Calculated properties

rVV10 run on TiRu4Al3 (#139) finished: density of states within about 0.2 eV of the Fermi energy = 0.788 states/eV per atom
vdW-DF run on Ir5Ni (#123), +1% biaxial strain in the (110) plane finished: density of states within about 0.2 eV of the Fermi energy = 1.231 states/eV per atom, ΔE vs. the undeformed cell = 3.900 meV/atom, ⟨σ∥⟩ (tension positive) = 4.305 GPa
PBEsol run on YCu2Pb (#225) finished: density of states within about 0.2 eV of the Fermi energy = 0.325 states/eV per atom, Fermi-surface average of vF = 8.655 10⁵ m/s, Voigt–Reuss–Hill shear modulus = 29.88 GPa, Hill Young's modulus EH = 80.19 GPa, single-crystal elastic constant C11 = 111.0 GPa, single-crystal elastic constant C12 = 71.22 GPa
vdW-DF3-opt2 run on Zr2AuAg (#123) finished: density of states within about 0.2 eV of the Fermi energy = 1.063 states/eV per atom, Fermi-surface average of vF = 4.542 10⁵ m/s
r²SCAN run on CoPdSi4 (#166) finished: density of states within about 0.2 eV of the Fermi energy = 0.171 states/eV per atom, Drude ħω_p (rms average over x, y and z) = 4.970 eV, intraband plasma frequency ωp (E ∥ ab) = 5.282 eV, unscreened plasma frequency along c = 4.276 eV, direction-averaged resistivity scaling figure of merit (ρ0λ) = 18.80 10⁻¹⁶ Ω m², bulk resistivity × MFP, basal plane = 16.52 10⁻¹⁶ Ω m²
HISS run on Lu2MnCo2 (#71), on the lattice of Y2MnCo2 (remark: doubtful: it relaxed to a cell whose proportions differ from the given one's by over 8%) finished: density of states within about 0.2 eV of the Fermi energy = 0.435 states/eV per atom, spin polarization near the Fermi level = 2.68 %, largest local spin magnetic moment μ_spin = 4.404 μ_B
r²SCAN+rVV10 run on Ta2CN (#156), -1% biaxial strain in the (0001) plane finished: density of states within about 0.2 eV of the Fermi energy = 0.538 states/eV per atom, Fermi-surface average of vF = 3.710 10⁵ m/s, ΔE vs. the undeformed cell = 2.590 meV/atom, ⟨σ∥⟩ (tension positive) = -3.085 GPa
r²SCAN run on ZrNiCuSi2 (#119) finished: density of states within about 0.2 eV of the Fermi energy = 0.263 states/eV per atom
r²SCAN run on Sc2NiAl (#123) finished: density of states within about 0.2 eV of the Fermi energy = 0.557 states/eV per atom, Fermi-surface average of vF = 3.565 10⁵ m/s, Drude ħω_p (rms average over x, y and z) = 3.734 eV, intraband plasma frequency ωp (E ∥ ab) = 4.312 eV, unscreened plasma frequency along c = 2.153 eV, direction-averaged resistivity scaling figure of merit (ρ0λ) = 16.05 10⁻¹⁶ Ω m²
optB88-vdW run on Ti2Ru (#123) finished: density of states within about 0.2 eV of the Fermi energy = 0.893 states/eV per atom
SCAN+rVV10 run on MnNiSe2 (#115) (remark: doubtful: it relaxed to a cell whose proportions differ from the given one's by over 8%) finished: density of states within about 0.2 eV of the Fermi energy = 0.546 states/eV per atom, Fermi-surface average of vF = 3.248 10⁵ m/s, spin polarization near the Fermi level = 100 %, largest local spin magnetic moment μ_spin = 3.865 μ_B
HSE06 run on hexagonal Mn3Ge (#194), +2.4% biaxial strain in the (0001) plane finished: density of states within about 0.2 eV of the Fermi energy = 0.469 states/eV per atom, spin polarization near the Fermi level = -56.64 %, largest local spin magnetic moment μ_spin = 4.288 μ_B, ΔE vs. the undeformed cell = 8.455 meV/atom, ⟨σ∥⟩ (tension positive) = 3.296 GPa; vs experiment: unstrained Mn3Ge (hexagonal, breathing kagome, P63/mmc): ordered moment = 2.2 μB (for Mn, 10 K, polarized neutron diffraction)
r²SCAN run on Cu2MnSnTeSe3 (Cm) finished: density of states within about 0.2 eV of the Fermi energy = 0.045 states/eV per atom, spin polarization near the Fermi level = 36.58 %, largest local spin magnetic moment μ_spin = 4.397 μ_B
LDA run on hexagonal tungsten carbide (#187), +6.75% shear strain between [0001] and [11-20] finished: density of states within about 0.2 eV of the Fermi energy = 0.166 states/eV per atom, Fermi-surface average of vF = 5.249 10⁵ m/s
LDA run on NaCl-type scandium monoselenide, +2% biaxial strain in the (001) plane, other dimensions held finished: density of states within about 0.2 eV of the Fermi energy = 0.615 states/eV per atom, Fermi-surface average of vF = 6.445 10⁵ m/s, ΔE vs. the undeformed cell = 11.73 meV/atom, ⟨σ∥⟩ (tension positive) = 4.776 GPa
vdW-DF3-opt2 run on AgCu2InSe4 (I-42m) finished: density of states within about 0.2 eV of the Fermi energy = 0.670 states/eV per atom
HSE06 run on Zr4AgGa (I422), -2.4% uniaxial strain along [100] finished: density of states within about 0.2 eV of the Fermi energy = 0.836 states/eV per atom
r²SCAN-L run on trinickel silicide (#194) finished: density of states within about 0.2 eV of the Fermi energy = 0.639 states/eV per atom, structural energy difference relative to the Pm-3m form = 28.15 meV/atom
WC run on LaYSnSe (#160) finished: density of states within about 0.2 eV of the Fermi energy = 0.384 states/eV per atom, Fermi-surface average of vF = 3.755 10⁵ m/s
LDA run on MnPd2In (Fm-3m) finished: density of states within about 0.2 eV of the Fermi energy = 0.503 states/eV per atom, Fermi-surface average of vF = 6.236 10⁵ m/s, spin polarization near the Fermi level = -25.92 %, largest local spin magnetic moment μ_spin = 3.660 μ_B; vs experiment: ordered moment = 4.3 μB (powder, for Mn, neutron diffraction)
HSE06 run on CaFePtSi2 (#119) finished: density of states within about 0.2 eV of the Fermi energy = 0.244 states/eV per atom, Voigt–Reuss–Hill shear modulus = 92.19 GPa, Hill Young's modulus EH = 223.8 GPa, single-crystal elastic constant C11 = 270.0 GPa, single-crystal elastic constant C12 = 70.74 GPa, single-crystal elastic constant C13 = 70.21 GPa
PBEsol run on V6CN2 (#149), on the lattice of Ta6CN2 finished: density of states within about 0.2 eV of the Fermi energy = 0.784 states/eV per atom
WC run on TaVSi4 (#8) finished: density of states within about 0.2 eV of the Fermi energy = 0.583 states/eV per atom
BEEF-vdW run on SrYAu2Zn2 (#164) finished: density of states within about 0.2 eV of the Fermi energy = 0.692 states/eV per atom